DFT results

monoclinic C6H7N3O3 (No. 14), biaxially strained by +1.6% in the (001) plane by r2SCAN (remark: doubtful) -> electron effective mass m* 5.20 mₑ
CsTaI6 (C2/m) by HSE06 -> atomic volume 51.6 A^3/atom
orthorhombic Ga3Li (No. 65) by PBEsol -> average DOS within approximately ±0.2 eV of the Fermi level 0.336 states/eV per atom, average vF 11.62 10⁵ m/s
cubic Ni7LaO12 (No. 204) by BEEF-vdW -> average DOS within approximately ±0.4 eV of the Fermi level 0.591 states/eV per atom, spin polarisation near the Fermi level -26.06 %, maximum local spin moment 0.575 μ_B
orthorhombic ZrGeO4 (No. 65) by rigid-ion Morse (force field) (remark: without LO-TO splitting) -> highest Γ-point phonon frequency 956 cm^-1 [experiment: ZrGeO4 (I41/a): highest zone-centre phonon 802 cm⁻¹ (powder, Raman spectroscopy)]
trigonal WTaSSe3 (No. 164) by rVV10 -> atomic volume 21.4 A^3/atom
cubic Pt7Co (No. 225), magnetic moments reversed on every other (001) plane by TM -> average DOS within approximately ±0.4 eV of the Fermi level 1.135 states/eV per atom, maximum local spin moment 2.193 μ_B
hexagonal Ni2BaSi (No. 194) by MACE-MPA-0 (machine-learned potential) (remark: without LO-TO splitting) -> highest Γ-point phonon frequency 323 cm^-1